Formula  Space group  lab value  Theory  Result
Se2S  P21/c  -  DFT-r2SCAN  G 6 GPa; Young's modulus (Y) 15 GPa
AlBMo MAB phase  Cmcm  shear modulus = 151.2 GPa (layered orthorhombic AlBMo, ceramic, 300 K, resonant ultrasound spectroscopy), Young's modulus = 372.9 GPa (layered orthorhombic AlBMo, ceramic, 300 K, resonant ultrasound spectroscopy)  DFT-r2SCAN  G 155 GPa; Young's modulus (Y) 378 GPa
CaO4S  I-42m  CaO4S (Cmcm): shear modulus = 29.3 GPa (295 K, Voigt-Reuss-Hill average of measured elastic constants); CaO4S (anhydrite, Cmcm): Young's modulus = 87 GPa  r2SCAN+rVV10  G 36 GPa; Young's modulus (Y) 92 GPa
CaMg3O4  Pm-3m  -  DFT-r2SCAN  G 111 GPa; Young's modulus (Y) 267 GPa
K2O7V2Zn  P-421m  -  r2SCAN+rVV10  G 21 GPa; Young's modulus (Y) 53 GPa
CdNi4O16Pd2Pt2Zn3  C2  -  r2SCAN+U  G 56 GPa
CoFeN2  P-4m2  -  DFT-r2SCAN  G 53 GPa; Young's modulus (Y) 141 GPa
CPV2 MAX phase  -  -  DFT-PBEsol  G 162 GPa; Young's modulus (Y) 399 GPa
PSnTe3  R-3  -  DFT-r2SCAN  G 4 GPa; Young's modulus (Y) 12 GPa
Co6GaGe5Mg  P-6m2  -  DFT-r2SCAN  G 86 GPa; Young's modulus (Y) 215 GPa
Li2Rh3Si5  Ibam  -  DFT-r2SCAN  G 58 GPa; Young's modulus (Y) 152 GPa
Zr3Zn3N  Fd-3m  -  DFT-r2SCAN  G 87 GPa; Young's modulus (Y) 216 GPa
LiCa2Ni3H9  P-3m1  -  DFT-PBEsol  G 61 GPa; Young's modulus (Y) 152 GPa
Se2SiY3  I4/mmm  -  DFT-PBEsol  G 45 GPa; Young's modulus (Y) 113 GPa
Li2NaP  Fm-3m  -  r2SCAN+rVV10  G 32 GPa; Young's modulus (Y) 77 GPa
In2Se2Te3  C2/m  -  r2SCAN+rVV10  G 11 GPa; Young's modulus (Y) 28 GPa
IrNTc2  P-6m2  -  DFT-r2SCAN  G 168 GPa; Young's modulus (Y) 437 GPa
CaCo2MnO6  Cm  -  DFT-r2SCAN  G 61 GPa; Young's modulus (Y) 158 GPa
cinnabar HgTe  P3121  HgTe (F-43m): shear modulus = 14.6 GPa (290 K, Hill average from single-crystal stiffnesses), Young's modulus = 39.4 GPa (290 K, Hill average from single-crystal stiffnesses)  r2SCAN+rVV10  G 14 GPa; Young's modulus (Y) 36 GPa
NiPSe  Pbcn  -  r2SCAN+rVV10  G 47 GPa; Young's modulus (Y) 114 GPa
AgSb3  R-3m  -  r2SCAN+rVV10  G 26 GPa; Young's modulus (Y) 70 GPa
MgS5Zn4  Imm2  -  r2SCAN+rVV10  G 31 GPa; Young's modulus (Y) 82 GPa
MgNb2O3Ta  P4/mmm  -  DFT-r2SCAN  G 75 GPa; Young's modulus (Y) 202 GPa
Ba4O4Sr  I4/m  -  DFT-r2SCAN  G 28 GPa; Young's modulus (Y) 70 GPa
Sn2GeOsS4  P1  -  DFT-r2SCAN  G 45 GPa; Young's modulus (Y) 112 GPa
BaWC2  Pnma  -  DFT-r2SCAN  G 41 GPa; Young's modulus (Y) 105 GPa
As5In7S3  Cm  -  r2SCAN+rVV10  G 23 GPa; Young's modulus (Y) 60 GPa
BiO5RbSr2  Immm  -  DFT-r2SCAN  G 45 GPa; Young's modulus (Y) 115 GPa
AlSnF5  P21/c  -  DFT-r2SCAN  G 19 GPa; Young's modulus (Y) 45 GPa
BiC4Li4  R-3m  -  DFT-PBEsol  G 32 GPa; Young's modulus (Y) 84 GPa
CuFe4AlS8  R3m  -  DFT-r2SCAN  G 38 GPa; Young's modulus (Y) 97 GPa
Mo2TcU8V  Imm2  -  r2SCAN+rVV10  G 96 GPa; Young's modulus (Y) 248 GPa